Computed values

At the r2SCAN meta-GGA level, AgInSe2 (space group R-3m) shows a volume of 23 Å³/atom. When AgInSe2 (I-42d) is measured, the volume is 27.27 Å³/atom (diffraction).
At the r2SCAN meta-GGA level, Fe₅NiRh₄ (space group P3m1) shows a volume of 13 Å³/atom.
At the r2SCAN meta-GGA level, Zn₂RbCl₅ (space group C2) shows a volume of 28 Å³/atom.
At the PET-OMat-S (machine-learned potential) level, BiAg₃O₄ (space group I4̄2m) shows a volume of 18 Å³/atom.
According to r²SCAN+rVV10, AlB₂N₃ (space group P6̄m2) has a volume of 10 Å³/atom.
At the GGA-PBEsol level, Pt₄VSi₅ (space group P3m1) (+1.6% isotropic strain within the (0001) plane) shows a volume of 16 Å³/atom.
At the MACE-MPA-0 (machine-learned potential) level, Ni₄PdIrGe₄Si₂ (space group I4mm) shows a volume of 14 Å³/atom.
At the rVV10 level, C₂H₆Te₆ (space group P2₁/c) shows a volume of 22 Å³/atom.
At the GGA-PBEsol level, Pt₂Co₃Fe₃ (space group Pmm2) shows a volume of 12 Å³/atom.
According to PET-OMat-S (machine-learned potential), HfCrCN (space group R3m) (remark: not the ground state) has a volume of 11 Å³/atom.
At the PET-OMAD-S (machine-learned potential) level, Al₂Ga₅P₄Sb₃ (space group R3m) (+2.4% isotropic strain within the (101̄0) plane) shows a volume of 24 Å³/atom.
At the SevenNet-0 (machine-learned potential) level, Ga₅NiCoLa (space group C2) shows a volume of 17 Å³/atom.